At the DFT (PBEsol) level, AgCuSc<sub>2</sub>S<sub>4</sub> (space group I-42m) shows a mean electron mass of 1.34 m_e.
At the r2SCAN meta-GGA level, SrCa2P2 (space group P-3m1) shows a volume of 28.6 Å³/atom.
At the DFT (PBEsol) level, ZrSe<sub>2</sub> (zirconium diselenide) (space group I-42d) shows a mean electron mass of 1.01 m_e.
At the HISS level, L12 TiPd<sub>3</sub> ((111)-plane biaxial strain: -1.5%) (remark: doubtful: the average over energy may be far from the value at the Fermi level itself, and can even change the other way) shows a density of states within about 0.2 eV of the Fermi level of 0.279 states/eV per atom.
According to r2SCAN meta-GGA, rock-salt silver(I) chloride (space group Fm-3m) has a volume of 21.3 Å³/atom. Experimentally, it has a volume of 21.33 Å³/atom (diffraction).
At the BLYP level, VRh (space group Pm-3m) shows a net moment of 0.94 μB/atom.
According to evGW@r2SCAN, Rb2SCl4IBr (space group I4mm) has a computed smallest direct gap of 4.095 eV.
According to LDA+U, VSe<sub>2</sub> (vanadium diselenide) (space group P4<sub>2</sub>/mnm) has a net moment of 0.38 μB/atom.
According to DFT (PBEsol), MgZn<sub>2</sub>O<sub>3</sub> (space group P-3m1) has an energy of formation of -1.84 eV/atom.
According to SCAN, NbRh (space group P4/mmm) has a volume of 15.5 Å³/atom. As measured, it has a volume of 15.38 Å³/atom (diffraction).
At the DFT (PBEsol) level, Ba<sub>3</sub>Sc<sub>4</sub>O<sub>9</sub> (space group R-3) shows an elastic constant C33 of 271.9 GPa, an elastic constant C44 of 45.29 GPa, a Poisson's ratio (Hill average) of 0.284, a longitudinal speed of sound in a polycrystal of 6.362 km/s, a transverse speed of sound in a polycrystal of 3.494 km/s and an elastic Debye temperature of 479.8 K.
According to rVV10, TeSe<sub>2</sub> (space group C2/m) (ε_[001] = +1%, uniaxial) (remark: doubtful: the gap is so narrow that the bands may be crossed or inverted) has a computed smallest direct gap of 0.247 eV.
At the MACE-MPA-0 (machine-learned potential) level, AgCuVSO<sub>3</sub> (space group P1) shows a bulk modulus of 30 GPa.
At the SevenNet-0 (machine-learned potential) level, YTi<sub>2</sub>N<sub>3</sub> (space group I4/mmm) (external pressure of 6 GPa) (remark: without LO-TO splitting) shows a top optical phonon of 545 cm-1.
At the DFT (PBEsol) level, Ir<sub>2</sub>AlGa (space group Fm-3m) shows a volume of 13.6 Å³/atom.
According to DFT (PBEsol), LaAuCuGa (space group R3m) has a volume of 20.4 Å³/atom.